Computed values

We ran evGW0@r2SCAN on tetradymite-type Sb2SeTe2 in R-3m (+4.5% shear strain between [1-100] and [0001]) and found that its theoretical E_gap is 0.30 eV. In experiments on unstrained Sb2SeTe2 (R-3m), the band gap is 0.34 eV (296 K, optical transmission).
We ran DD-RSH-CAM on SbPO4 in Cmcm and found that its theoretical E_gap is 6.37 eV.
We ran r2SCAN+D4 on triclinic GaBrI2 in P-1 (at 4 GPa) and found that its theoretical E_gap is 1.81 eV.
We ran HSE12s on trigonal GaBP2 in P3m1 (+3% biaxial strain in the (0001) plane) and found that its theoretical E_gap is 0.95 eV.
We ran PBEsol0 on triclinic As4O7 in P-1 and found that its theoretical E_gap is 4.58 eV.
We ran GW (G0W0 from PBEsol) on B2 CoGa (+3% biaxial strain in the (111) plane, other dimensions held) and found that its theoretical E_gap is 0.00 eV.
We ran HSE06 on tetragonal CoNiAg in I4mm (remark: doubtful: the cell isn't fully relaxed) and found that its theoretical E_gap is 0.00 eV.
When tetragonal CaScP in P4/nmm is calculated with r2SCAN+rVV10, the theoretical E_gap is 0.00 eV.
When cubic ordered Sn0.5Ge2.5N4 in F-43m (-0.8% biaxial strain in the (001) plane) is calculated with HSE06, the theoretical E_gap is 3.12 eV.
We ran rev-vdW-DF2 on monoclinic LaIn2SbTe6 in Pm and found that its theoretical E_gap is 0.68 eV.
When triclinic ZnAlGaSe2STe in P1 is calculated with PBEsol+U, the theoretical E_gap is 1.72 eV.
When half-Heusler ZrRuTe (+2.4% uniaxial strain along [111], other dimensions held) is calculated with DSH, the theoretical E_gap is 1.29 eV.
We ran HSE06 on tetragonal KNaCs2Se2 in P4mm and found that its theoretical E_gap is 2.21 eV.
We ran LDA on HfZr3Zn4 in Im-3m and found that its theoretical E_gap is 0.00 eV.
We ran HSE06 on Na2CaMgAs2 in P-4m2 and found that its theoretical E_gap is 1.65 eV.
When rhombohedral CaCdO2 in R-3m is calculated with HSEsol, the theoretical E_gap is 3.24 eV. Experimentally, Cd0.5Ca0.5O (alloy, Fm-3m) has an optical gap of 2.83 eV.